Simulation summary

According to GW (G₀W₀@r2SCAN), spinel Na$_2$WO$_4$ (start: r²SCAN) has a calculated E$_{gap}$ of 7.87 eV.

According to r²SCAN, V$_2$Si$_2$O$_9$ (space group Cm) has a ρ$_{calc}$ of 2.06 g/cc and an atomisation energy per atom of 6.08 eV atom⁻¹.

According to r2SCAN+rVV10, Tl$_2$Sn$_2$S$_3$ (space group C2/c) has an atomic volume of 27.3 Å^3/atom.

At the r²SCAN level, ThRuIn (space group Pnma) shows an atomic volume of 22.5 Å^3/atom.

According to r2SCAN+rVV10, Na$_2$HfCl$_6$ (space group C2/m) has a formation enthalpy of -1.98 eV atom⁻¹. When Na2HfCl6 (phase not stated) is measured, the formation enthalpy is -1857 kJ/mol (298 K).

At the r²SCAN level, the (20$\bar{1}$) facet of ReP$_2$ (space group C2/m) shows a γ$_{surf}$ of 0.93 J/m^2.

According to r²SCAN, SrPbO2F2 (space group P-4m2) has a formation enthalpy of -2.41 eV atom⁻¹.

According to r²SCAN, the (013) facet of HfIrPt (space group Pnma) has a work function Φ of 4.70 eV.

According to r2SCAN+rVV10, against HSE06's band edges, silicon substituting for phosphorus in SbPO$_4$ (space group P2$_1$/m) has an E$_C$ − E$_D$ of 5.46 eV, a dopant acceptor level above the valence band maximum of 1.16 eV and a deepest defect level measured from the nearest band edge of 1.16 eV.

At the r2SCAN+rVV10 level, K$_2$Pt(NO$_2$)$_3$Cl$_3$ (space group P2$_1$/m) shows an atomic volume of 17.2 Å^3/atom.

According to BEEF-vdW, Li$_3$Ba$_4$AlP$_2$ (space group R3m) has a maximum local moment m$_{max}$ of 0.08 μ_B, a μ_0M_s of 0.03 T and an unsigned degree of spin polarisation at E$_F$ of 3 %.

According to our DFT code (PBEsol), the silicon (001) face modified by adding 1 P and 2 H and removing 2 Si (structure no. 451755) has an E − E$_{initial}$ of -0.44 eV.

At the PBE level, MoPt (space group Pmma) shows an atomic volume of 15.4 Å^3/atom.

At the r²SCAN level, the (10$\bar{1}$1) facet of MgAu$_9$ (space group P$\bar{3}$m1) shows a γ$_{surf}$ of 0.93 J/m^2.

At the optB86b-vdW level, tetragonal YOCl shows an atomic volume of 16.7 Å^3/atom. When YOCl (P4/nmm) is measured, the volume is 16.75 Å³/atom (diffraction).

According to HSE06, Li3AgRe4O8F16 (space group Pmm2) has a bandgap calculated with spin–orbit coupling (SOC) of 2.19 eV.

According to HSE06, with the vacuum from r2SCAN+rVV10, the (101) surface of SrSnO3 (space group Imma) (against: InP) has an E$_{vac}$ − E$_{VBM}$ (HSE06) of 5.92 eV and an electron affinity (EA) from the HSE06 hybrid functional of 2.35 eV. Measurements on SrSnO3 (Pnma) find an ionisation energy of 8.024 eV (film, 11 nm, in situ UPS).

According to r²SCAN, CaCoAlO$_4$ (space group P2$_1$/m) has an atomic volume of 10.7 Å^3/atom.

At the r2SCAN (on a learned potential's structures, which DFT didn't relax again where its forces were small, with any size correction from that potential's own relaxations) level, TaO(AsO$_4$) (space group P4/n) (ion: Li, by: interstitial, directions: 3) shows a migration energy E$_m$ for 3D diffusion of Li_i of 0.83 eV.

According to PBE, LiO (space group Fm$\bar{3}$m) has a ρ$_{calc}$ of 2.20 g/cc, a signed distance to the hull of all other phases (positive above) of 392 meV/atom, an atomisation energy per atom of 3.38 eV atom⁻¹ and a density of states at the Fermi energy of 0.63 per eV per atom. When LiO (P63/mmc) is measured, the density is 2.3 g/cm³.

At the r²SCAN level, NiIr3 (space group Pm-3m) shows a maximum local moment m$_{max}$ of 0.94 μ_B, a μ_0M_s of 0.51 T, an unsigned degree of spin polarisation at E$_F$ of 10 % and a min(E$_{non}$-FM) − E$_{FM}$ of 27 meV per magnetic atom.

At the r2SCAN+rVV10 level, the (0001) facet of TlScS$_2$ (space group P6$_3$/mmc) shows a γ$_{surf}$ of 0.33 J/m^2.

At the VASP (PBEsol) level, ZnTe doped to 10^17.7 atoms/cm³ with copper and to 10^17.5 atoms/cm³ with sulfur (grown at 830 °C, anion share 0.8) shows a log₁₀ of the free-hole density n$_h$ in cm⁻³ of 18.85, a decimal logarithm of the compensation charge density in cm⁻³ of 12.29, a base-10 logarithm of the equilibrium solubility in cm⁻³ of 20.39 and a chemical-potential supersaturation of -0.664 eV.

At the PBE level, the (001) facet of Pt$_9$Au$_3$Cd$_4$ (space group Pm) shows a γ$_{surf}$ of 0.99 J/m^2.